DFT results

Crystal; Symmetry; System; experiment; Functional; Result
WNbSi2; Pmc21; -; -; SevenNet-0 (machine-learned potential); "G_Hill 50.49 GPa; isotropic Young's modulus in the Voigt–Reuss–Hill (VRH) scheme 139.8 GPa; Voigt-Reuss-Hill Poisson ratio ν_VRH 0.384; longitudinal acoustic velocity (polycrystalline average) 5.403 km/s; transverse sound velocity v_t of the polycrystalline aggregate 2.344 km/s; θ_D from elastic constants 319.3 K"
NiAl5; C2/m; -; -; EAM (force field); "G_Hill 36.84 GPa; isotropic Young's modulus in the Voigt–Reuss–Hill (VRH) scheme 98.21 GPa; Voigt-Reuss-Hill Poisson ratio ν_VRH 0.333; longitudinal acoustic velocity (polycrystalline average) 6.328 km/s; transverse sound velocity v_t of the polycrystalline aggregate 3.167 km/s; θ_D from elastic constants 432.9 K"
scandium gallium tin oxide (ScGaSnO₅); P2/m; -; -; SevenNet-l3i5 (machine-learned potential); "G_Hill 60.72 GPa; isotropic Young's modulus in the Voigt–Reuss–Hill (VRH) scheme 158.6 GPa; Voigt-Reuss-Hill Poisson ratio ν_VRH 0.306; longitudinal acoustic velocity (polycrystalline average) 6.571 km/s; transverse sound velocity v_t of the polycrystalline aggregate 3.475 km/s; θ_D from elastic constants 492.6 K"
Hf2PtCu; P4/mmm; -; -; SevenNet-l3i5 (machine-learned potential); "G_Hill 31.28 GPa; isotropic Young's modulus in the Voigt–Reuss–Hill (VRH) scheme 87.77 GPa; elastic modulus C11 179.3 GPa; elastic modulus C12 135.0 GPa; elastic modulus C13 139.8 GPa; elastic modulus C33 167.4 GPa"
Zn5S2SeTe2; R3m; -; -; Stillinger-Weber (force field); "G_Hill 35.49 GPa; isotropic Young's modulus in the Voigt–Reuss–Hill (VRH) scheme 94.74 GPa; elastic modulus C11 170.9 GPa; elastic modulus C12 83.22 GPa; elastic modulus C13 61.18 GPa; elastic modulus C33 124.7 GPa"
Ga3Al4As7; R3m; R3m order with 29% unlike pairs; -; GFN1-xTB (tight binding); "G_Hill 28.78 GPa; isotropic Young's modulus in the Voigt–Reuss–Hill (VRH) scheme 74.86 GPa; elastic modulus C11 106.7 GPa; elastic modulus C12 43.70 GPa; elastic modulus C13 37.52 GPa; elastic modulus C33 112.1 GPa"
Ru₂GeSi; P2₁; -; -; DFT (PBE); "G_Hill 89.88 GPa; isotropic Young's modulus in the Voigt–Reuss–Hill (VRH) scheme 232.5 GPa"
BN; P-6m2; -; "BN (cubic, F-43m): shear modulus 409 GPa (isotropic average); BN (α, P63/mmc): Young's modulus 33.73 GPa (ceramic, 298 K, hot-pressed, perpendicular to pressing direction)"; r2SCAN+rVV10; "G_Hill 101.5 GPa; isotropic Young's modulus in the Voigt–Reuss–Hill (VRH) scheme 247.2 GPa; elastic modulus C11 931.6 GPa; elastic modulus C12 205.0 GPa; elastic modulus C13 -0.94 GPa"
rock-salt LiBr; -; -; shear modulus 15.06 GPa (rock salt, 295 K, Hill average of single-crystal elastic constants, ultrasonic pulse), Young's modulus 37.67 GPa (NaCl structure, polycrystal, 298 K, Voigt-Reuss-Hill average of single-crystal constants, from single-crystal elastic constants), C11 39.4 GPa (single crystal, 298 K), C12 18.8 GPa (single crystal, 298 K), C44 19.3 GPa, Poisson's ratio 0.259 (rock salt, 300 K, Hill average of single-crystal elastic constants, ultrasonic pulse); PET-MAD-S 1.6 (machine-learned potential); "G_Hill 18.67 GPa; isotropic Young's modulus in the Voigt–Reuss–Hill (VRH) scheme 45.73 GPa; elastic modulus C11 49.34 GPa; elastic modulus C12 16.82 GPa; elastic modulus C44 20.48 GPa; Voigt-Reuss-Hill Poisson ratio ν_VRH 0.225"
TiNiCuAl; P4mm; -; -; PET-OMat-S (machine-learned potential); "G_Hill 31.01 GPa; isotropic Young's modulus in the Voigt–Reuss–Hill (VRH) scheme 86.36 GPa; elastic modulus C11 136.7 GPa; elastic modulus C12 133.6 GPa; elastic modulus C13 126.0 GPa; elastic modulus C33 164.8 GPa"
indium aluminum oxide (InAlO₃); Pm-3m; -; -; MACE-MPA-0 (machine-learned potential); "G_Hill 76.20 GPa; isotropic Young's modulus in the Voigt–Reuss–Hill (VRH) scheme 194.7 GPa; elastic modulus C11 238.7 GPa; elastic modulus C12 99.76 GPa; elastic modulus C44 81.04 GPa; Voigt-Reuss-Hill Poisson ratio ν_VRH 0.278"
zirconium molybdenum carbide (ZrMoC₂); P4/mmm; lattice parameters set to TaMoC₂ values; -; PET-MAD-S 1.6 (machine-learned potential); "G_Hill 141.4 GPa; isotropic Young's modulus in the Voigt–Reuss–Hill (VRH) scheme 374.1 GPa; elastic modulus C11 510.0 GPa; elastic modulus C12 391.5 GPa; elastic modulus C13 158.0 GPa; elastic modulus C33 726.5 GPa"